Calculated properties

r2SCAN+D3(BJ) gives beta-GaS (-0.75% strain applied along the [0001] axis) a unit-cell edge length a of 3.579 Å, a c lattice constant of 15.37 Å, a crystallographic density D_x of 3.965 g cm⁻³, an average nearest-neighbor distance ⟨d_NN⟩ of 2.326 Å, a minimum first-shell distance around Ga of 2.326 Å and a longest Ga bond length in the first coordination shell of 2.432 Å. As measured, unstrained GaS (P63/mmc) has a = 3.587, c = 15.492 Å (quoted experimental value) and a density of 3.86 g/cm³ (298 K).
r²SCAN gives Heusler NbCo2Al [Fm-3m, No. 225] (under biaxial strain of +1.6% in the (001) plane, other dimensions fixed) a density of states N(E) averaged over approximately E_F ± 0.2 eV of 0.215 states/eV per atom, an average Fermi velocity of 4.502 10⁵ m/s, a spin polarization around the Fermi energy of 99.91 %, a maximum local spin moment of 1.213 Bohr magnetons, a strain energy E_s of 9.129 meV/atom and a mean in-plane stress (negative in compression) of 6.752 GPa. When unstrained NbCo2Al (Fm-3m) is measured, the ordered moment is 0.67 μB (for Co).
N12-SX predicts that tetragonal HfO2 (P = 7.5 GPa) has a theoretical E_gap of 6.61 eV. When HfO2 (monoclinic, P21/c) at ambient pressure is measured, the band gap is 5.7 eV.
PBEsol+DMFT predicts that ScRhPtAu [Pmmm, No. 47] has a largest lasting magnetic moment of any d shell in the paramagnetic regime of 0.149 Bohr magnetons, a largest instantaneous d-shell magnetic moment of 1.188 Bohr magnetons and an effective mass enhancement of 1.123.
GGA-PBEsol gives BaAg2AlSn [Imm2, No. 44] (remark: without LO-TO splitting) a highest-frequency Γ mode without LO–TO splitting of 272 1/cm.
r2SCAN+D3(BJ) predicts that HfZrSSe2Te [P1] has an average bond length from Hf to its 6 closest atoms of 2.691 Å.
r2SCAN0 gives Cd5SeTe4 [R3m] (-3% biaxial strain in the (0001) plane) a V/N of 32.3 Å³ per atom.
r²SCAN gives Ti2CoAl2 [P-1] a density of states N(E) averaged over approximately E_F ± 0.4 eV of 0.844 states/eV per atom.
GGA-PBEsol predicts that LuVS4 [C2/c, No. 15] (using the LuNbS4 cell parameters) has a lowest optical-branch frequency at the BZ center (negative for an imaginary mode) of 26.44 1/cm.
SevenNet-l3i5+D3(BJ) (machine-learned potential) gives Rh4SbAs3Se4 [R3, No. 146] a Voigt–Reuss–Hill shear modulus of 45.20 GPa, a Hill Young's modulus E_H of 122.4 GPa, a highest phonon frequency at q = 0 for the cell used in the calculation of 240.8 1/cm, an excess enthalpy over a mechanical mixture of P213 RhSbSe and P213 RhAsSe of 11.12 meV/atom, a polycrystalline Poisson's ratio ν (Hill average) of 0.354 and a polycrystalline longitudinal elastic wave velocity v_l of 4.926 km/s.
GGA-PBEsol gives K2CaSn2S4 [C2/m, No. 12] ((100) in-plane biaxial strain of +2.4%) (remark: doubtful) a static k value of 16.7.
r²SCAN gives Nb2Fe3Co [R-3m, No. 166] (remark: doubtful) a B_0 of 176 GPa.